TaSi4Ge5 (Cm) was studied in PET-OMat-S (machine-learned potential) (remark: without LO-TO splitting), where its highest Γ-point phonon frequency equals 454 cm⁻¹.
Within DFT-PBE, rhombohedral ordered Sn$_{0.125}$Si$_{0.875}$C (R3m) (remark: without LO-TO splitting) is found to have a highest Γ-point phonon frequency of 923 cm⁻¹.
Measurements on Ge (Fd-3m) find a highest zone-centre phonon of 300 cm⁻¹ (at room temperature, by Raman spectroscopy, on intrinsic Ge). Within Tersoff (force field), 4H-Ge (P63/mmc) (+2.25% shear strain between [1-100] and [0001]) (remark: without LO-TO splitting) is found to have a highest Γ-point phonon frequency of 335 cm⁻¹.
orthorhombic SnIn$_{3}$Cu$_{4}$ (Pmm2) was studied in PET-OMat-S (machine-learned potential) (remark: without LO-TO splitting), where its highest Γ-point phonon frequency equals 187 cm⁻¹.
Within DFT-PBEsol, monoclinic ZnHg$_{2}$Te$_{3}$ (C2) (+2% biaxial strain in the (100) plane, other dimensions held) (remark: without LO-TO splitting) is found to have a highest Γ-point phonon frequency of 190 cm⁻¹.
Within PBE+D3(BJ), tetragonal BiOI (P4/nmm) (remark: without LO-TO splitting) is found to have a highest Γ-point phonon frequency of 429 cm⁻¹.
Experimentally, InN (F-43m) has a highest zone-centre phonon of 457 cm⁻¹ (film, Raman scattering). B1 InN (+2.4% biaxial strain in the (001) plane, other dimensions held) was studied in DFT-PBEsol (remark: without LO-TO splitting), where its highest Γ-point phonon frequency equals 286 cm⁻¹.
rhombohedral ordered Ge$_{2.5}$Si$_{0.5}$N$_{4}$ (R$\bar{3}$m) was studied in PET-OMat-S+D3(BJ) (machine-learned potential) (remark: without LO-TO splitting), where its highest Γ-point phonon frequency equals 836 cm⁻¹.
Within PET-MAD-S 1.6+D3(BJ) (machine-learned potential), monoclinic Pt$_{3}$S$_{2}$Se$_{4}$ (C2/m) (remark: doubtful: it relaxed to a cell whose proportions differ from the given one's by over 8%; without LO-TO splitting) is found to have a highest Γ-point phonon frequency of 317 cm⁻¹.
orthorhombic Cu$_{2}$TaZr (Pmma) was studied in EAM (force field) (remark: doubtful: it relaxed to a cell whose proportions differ from the given one's by over 8%; without LO-TO splitting), where its highest Γ-point phonon frequency equals 271 cm⁻¹.
trigonal ordered Hg$_{0.5}$Cd$_{0.5}$Se (P3m1) (+4.5% shear strain between [1-100] and [0001]) was studied in DFT-PBEsol (remark: without LO-TO splitting), where its highest Γ-point phonon frequency equals 180 cm⁻¹.
In experiments on TiBaO3 (tetragonal perovskite, P4mm), the highest zone-centre phonon is 520 cm⁻¹ (powder, 300 K, Raman spectroscopy). cubic TiBaO$_{3}$ (Pm$\bar{3}$m) was studied in DFT-PBEsol (remark: without LO-TO splitting), where its highest Γ-point phonon frequency equals 464 cm⁻¹.
Within MACE-MPA-0 (machine-learned potential), orthorhombic Al$_{3}$As$_{2}$P (Cmc2$_{1}$) (remark: without LO-TO splitting) is found to have a highest Γ-point phonon frequency of 384 cm⁻¹.
CuAlTe2 (I-42d) (-1.2% uniaxial strain along [110]) was studied in DFT-PBE (remark: without LO-TO splitting), where its highest Γ-point phonon frequency equals 310 cm⁻¹.
In experiments on unstrained TiO2 (rutile, P42/mnm), the highest zone-centre phonon is 826 cm⁻¹ (Raman). Within DFT-PBE, TiO$_{2}$-II (Pbcn) (+3% biaxial strain in the (010) plane) (remark: without LO-TO splitting) is found to have a highest Γ-point phonon frequency of 745 cm⁻¹.
trigonal ordered Sc$_{0.5}$Al$_{0.5}$N (P3m1) (-1.5% biaxial strain in the (0001) plane) was studied in DFT-PBE (remark: without LO-TO splitting), where its highest Γ-point phonon frequency equals 668 cm⁻¹.